Computed values

Within hybrid DFT (HSE06), the CdGeO₃ perovskite (001) surface (10.5 Å thick film) is found to have an electron affinity of 4.9 eV.
the Au₄MnY (110) surface (P4/mmm) (5.0 Å thick film) was studied in hybrid DFT (HSE06), where its largest spin moment on one atom equals 4.639 μB.
A neutral V_In center in ordered Sr₀.₅Ca₀.₅Pd₂In (P6̄m2) (cell size N_atoms = 32) was studied in r2SCAN+SOC, where its density of states within about 0.4 eV of the Fermi level equals 0.418 states/eV per atom.
PtZn3 (Pm-3m) was studied in DFT-PBEsol, where its density of states within about 0.4 eV of the Fermi level equals 0.292 states/eV per atom.
A Cu_Cd center in ordered Mg₀.₅Cd₀.₅Se₀.₇₅Te₀.₂₅ (C2) (Cu doping level: 8.33%) was studied in hybrid DFT (HSE06), where its calculated widest gap near the Fermi level equals 1.402 eV, its net spin moment of the cell equals 1 μB and its largest spin moment on one atom equals 0.374 μB.
the Mo₂N₄TiV (112̄0) surface (P6̄m2) (4.2 Å thick film) was studied in WC (remark: doubtful: it includes the strain energy of another functional's geometry), where its surface energy equals 3.0 J/m².
Within SCAN, Pb substituting for Ta (3-fold site) in Ba5Ta4O15 (P-3m1) (1 in 4) is found to have a net spin moment of the cell of 1 μB and a largest spin moment on one atom of 0.305 μB.
Within DFT (r2SCAN), the CaO₃Ru (112̄0) surface (R3̄c) (5.5 Å thick film) (remark: doubtful: the cell isn't fully relaxed) is found to have a work function of 4.4 eV.
A Cr_Ta center (site 1 of 2) in 6R-Se₂Ta (site fraction 1/8) was studied in rVV10 (remark: doubtful: the cells may differ in a second way, such as a distortion that only some of them made, so their differences needn't come from the stated change), where its substitution energy equals 0.7 eV.
A neutral Cuᵢ center in Cu₃Ga₄InY₂ (P4̄m2) (cell size N_atoms = 30) was studied in DFT (r2SCAN), where its density of states within about 0.4 eV of the Fermi level equals 0.310 states/eV per atom.
Within DFT-PBEsol, V substituting for Sn in Gd2Sn2O7 (Fd-3m) (1 in 8) is found to have a lattice constant a of 10.40 Å, a mean distance from the doped site to its 6 nearest neighbours of 1.949 Å and a change in volume per atom of -1.479 %.
An isolated sheet of 2H-CdI₂ (4-layer slab) was studied in r2SCAN+rVV10, where its electron affinity equals 3.8 eV.
A Ga_Zn center in AgMgZn₂ (I4/mmm) (site fraction 1/16) was studied in DFT-PBEsol, where its substitution energy equals 0.1 eV.
GaGe₃Ta₄V₄ (P2/m) was studied in DFT-PBEsol, where its bulk modulus equals 203 GPa.
A neutral V_Ca center in CaS₅Sn₂ (Pmmn) (pure-element reservoirs, 32-atom supercell) was studied in TM (remark: doubtful: it includes the strain energy of another functional's geometry), where its defect formation energy equals 6.6 eV.
Within hybrid DFT (HSE06), a neutral Agᵢ center in AgAuBaSe₄Sn (C2) (cell size N_atoms = 32) is found to have a calculated widest gap near the Fermi level of 0.336 eV and a calculated gap between filled and empty levels of 0.000 eV.
A W_Mg center (site 1 of 2) in Mg₃O₈V₂ (Cmce) (site fraction 1/6) was studied in WC (remark: doubtful: differences from other cells or methods may come from unequal k-meshes, smearings or other settings), where its largest spin moment on one atom equals 1.269 μB.
BiSb7O14 (P1) was studied in DFT-PBEsol, where its onset of strong absorption (10 per μm) equals 2.920 eV, its reflectance at 589 nm equals 20.68 %, its refractive index at 589 nm equals 2.668, its extinction coefficient at 589 nm equals 0.000, its refractive index at 193 nm equals 2.141 and its extinction coefficient at 193 nm equals 1.580.
Within BEEF-vdW, the CrCs₄Te₄ (110) surface (I4̄2m) (15.9 Å thick film) is found to have a largest spin moment on one atom of 2.389 μB.
BaCuLa₂ (P3̄m1) was studied in PET-OMat-S (machine-learned potential), where its elastic constant C11 equals 16.90 GPa, its elastic constant C12 equals 22.55 GPa, its elastic constant C13 equals 13.65 GPa, its elastic constant C33 equals 28.61 GPa and its elastic constant C44 equals 7.24 GPa.
Within DFT (r2SCAN), a (10-11) film of Ba2Sr7 (about 10 Å thick ({811} on the underlying cubic axes)) is found to have a work function of 2.5 eV.
Within HSE12, the Ga₃RhSc₃Si₂ (101̄0) surface (P6̄2m) (11.3 Å thick film) is found to have a calculated band gap of 0.0 eV.
Within PET-OMat-S (machine-learned potential), AlCr₄ (I4/m) is found to have a volume of 12 Å³ per atom.
Within DFT (r2SCAN), the AsSc₂ (001) surface (P4/nmm) (22.3 Å thick film) is found to have a work function of 2.5 eV.
A Se_Te center in MnTe (I4̄m2) (site fraction 1/16) was studied in PET-OMat-S (machine-learned potential) (remark: doubtful), where its substitution energy equals -0.5 eV.
A Ru_Fe center in FeLa₂LiO₆ (R3̄) (site fraction 1/4) was studied in DFT (r2SCAN) (remark: not the ground state), where its lattice constant a equals 5.484 Å, its lattice constant c equals 13.17 Å, its mean distance from the doped site to its 6 nearest neighbours equals 1.937 Å and its change in volume per atom equals 1.977 %.
ordered HgSe₀.₂Te₀.₈ (Cm) was studied in Stillinger-Weber (force field), where its volume equals 33 Å³ per atom.
Within PET-OMAD-S (machine-learned potential), the KLi₂SbSe₄ (100) surface (I4̄2m) (7.0 Å thick film) is found to have a surface energy of 0.2 J/m².
Within DFT-PBEsol, a neutral Co_Sn center in Co₂MnSn (P4/mmm) (cell size N_atoms = 32) is found to have a density of states within about 0.4 eV of the Fermi level of 0.669 states/eV per atom, a spin polarisation near the Fermi level of 4.62 %, a net spin moment of the cell of 44.14 μB and a largest spin moment on one atom of 3.227 μB.
AgAs₂Ce (P4/nmm) was studied in DFT-PBEsol, where its net moment equals 0.1 μB per atom. Measurements on AgAs2Ce (orthorhombic ordered variant of HfCuSi2 type, Pbcm) find a saturation moment per atom of 0.3 μB (single crystal, in a saturating field, 2 K, isothermal magnetisation).
Within vdW-DF-cx, Hf₅S₂Se₁₀Zr (P1) (remark: doubtful: it includes the strain energy of another functional's geometry) is found to have an energy of formation of -1.5 eV per atom.
A (112̄0) thin film of La₂Rh (roughly 8 Å in thickness, outermost La sites occupied by Ce) was studied in DFT-PBEsol, where its net moment equals 0.4 μB per atom.